* trigonal Sr<sub>2</sub>CoZnO<sub>2</sub>S<sub>2</sub> (P3m1, no. 156), lattice fixed to that of Sr<sub>2</sub>CoZnO<sub>2</sub>Se<sub>2</sub>: LDA (remark: doubtful: the gap is so narrow that the bands may be crossed or inverted) calculated electronic band gap 0.14 eV
* W2TiS5Te (Cm), -0.5% biaxial strain in the (001) plane: GFN1-xTB (tight binding) (remark: doubtful: it relaxed to a cell whose proportions differ from the given one's by over 8%) calculated electronic band gap 0.04 eV
* TiNb2Ge (Cmcm): PBEsol calculated electronic band gap 0.00 eV
* hexagonal RbYbS<sub>2</sub> (P6<sub>3</sub>/mmc, no. 194): PBEsol+SOC (remark: 4f levels left out) calculated electronic band gap 2.15 eV
* rhombohedral LaHgSbS (R-3m, no. 166), (0001)-plane biaxial strain: -3.6%, cell clamped out of plane: r2SCAN+D3(BJ) calculated electronic band gap 0.16 eV
* monoclinic Cs<sub>2</sub>BaCd<sub>2</sub>Se<sub>4</sub> (C2/m, no. 12), lattice fixed to that of Cs<sub>2</sub>BaCd<sub>2</sub>Te<sub>4</sub>: TASK calculated electronic band gap 2.97 eV
* rhombohedral Ag<sub>8</sub>In<sub>3</sub>Sn (R3m, no. 160), uniaxial strain ∥ [0001]: +2%: HSE06 calculated electronic band gap 0.00 eV
* tetragonal NbVN (P4/nmm, no. 129): HSE06 calculated electronic band gap 0.00 eV
* tetragonal Sr<sub>2</sub>AlTaO<sub>6</sub> (P4/mmm, no. 123), initial structure: P4/mmm, variant 1: LDA calculated electronic band gap 2.80 eV
* orthorhombic MoP<sub>2</sub> (Cmc2<sub>1</sub>, no. 36), (001) biaxial strain, ε = -0.8%: AM05 calculated electronic band gap 0.00 eV; vs experiment: unstrained MoP2 (orthorhombic Cmc21): band gap 0 eV (metallic, no gap)
* orthorhombic In<sub>2</sub>BiS<sub>4</sub> (Imma, no. 74): HSE06 calculated electronic band gap 0.00 eV
* monoclinic CsSbF<sub>4</sub> (C2, no. 5): mTASK calculated electronic band gap 6.27 eV
* trigonal Ru<sub>2</sub>IrO<sub>6</sub> (P-3m1, no. 164), (0001)-plane biaxial strain: +1.6%, cell clamped out of plane: HSEsol+SOC calculated electronic band gap 0.00 eV
* monoclinic Sc<sub>8</sub>C<sub>2</sub>N<sub>2</sub>Se<sub>3</sub>S (C2/m, no. 12), (001) biaxial strain, ε = -4.5%: r2SCAN calculated electronic band gap 0.00 eV
* rhombohedral Mg<sub>2</sub>AgO<sub>6</sub>I (R3, no. 146), ordered, space group R3, 88% unlike pairs: N12-SX calculated electronic band gap 1.78 eV
* triclinic Pd<sub>10</sub>SeS<sub>7</sub> (P1, no. 1): HSE06 calculated electronic band gap 0.00 eV
* Hf3S4SeTe (P3m1), +0.8% biaxial strain in the (0001) plane: HSE06+D3(BJ) calculated electronic band gap 0.00 eV
* monoclinic Ag<sub>3</sub>HfF<sub>7</sub> (Cm, no. 8), uniaxial strain ∥ [100]: -1.2%: HSE06 calculated electronic band gap 3.44 eV
* Ni4CuAl3 (P4/mmm): BLYP calculated electronic band gap 0.00 eV
* orthorhombic La<sub>3</sub>Pd<sub>4</sub>Ga<sub>4</sub> (Immm, no. 71): HSE06 calculated electronic band gap 0.00 eV
* rhombohedral Pb<sub>2</sub>AlTaO<sub>6</sub> (R-3, no. 148): HSE06 calculated electronic band gap 3.54 eV
* hexagonal PdTe, applied [1-100]–[0001] shear of +2.25%: HSE06 calculated electronic band gap 0.00 eV; vs experiment: unstrained PdTe (NiAs type, P63/mmc): band gap 0 eV (a metal, no gap)
* hexagonal SrHOCl (P6<sub>3</sub>mc, no. 186): r2SCAN calculated electronic band gap 5.68 eV
* orthorhombic SiTe (Cmc2<sub>1</sub>, no. 36), uniaxial strain ∥ [001]: +1.5%: r2SCAN+rVV10 calculated electronic band gap 0.56 eV; vs experiment: unstrained SiTe (amorphous): optical gap 1.24 eV (mobility edge to mobility edge transition, pump-probe reflectivity)
* monoclinic Tl<sub>2</sub>Al<sub>2</sub>Se<sub>3</sub>Te (Pm, no. 6): DSH calculated electronic band gap 1.36 eV
* tetragonal Ta<sub>2</sub>Si (I4/mmm, no. 139): vdW-DF calculated electronic band gap 0.00 eV; vs experiment: Ta2Si (I4/mcm): band gap 0 eV (metallic, no gap)
* Sn4S6SeTe (R3m), +5.4% shear strain between [11-20] and [0001]: HSE06 calculated electronic band gap 0.87 eV
* NiMo7 (P4/mmm): r2SCAN calculated electronic band gap 0.00 eV
* orthorhombic Sr<sub>7</sub>In<sub>3</sub>O<sub>2</sub> (Cmmm, no. 65), uniaxial strain ∥ [100]: -2%: r2SCAN calculated electronic band gap 0.00 eV
* cubic IrSn<sub>2</sub> (Fm-3m, no. 225), (001) biaxial strain, ε = -0.8%: HSE06 calculated electronic band gap 0.00 eV; vs experiment: unstrained IrSn2 (Fm-3m): band gap 0 eV (a metal, no gap)
* tetragonal MgMoO<sub>4</sub> (I4<sub>1</sub>/a, no. 88): DD-r2SCANH calculated electronic band gap 4.53 eV; vs experiment: MgMoO4 (C2/m): band gap 4.97 eV (single crystal, optical absorption edge)
* tetragonal Pb (I4/mmm, no. 139): HSE06 calculated electronic band gap 0.00 eV; vs experiment: Pb (Fm-3m): band gap 0 eV (a metal, no gap)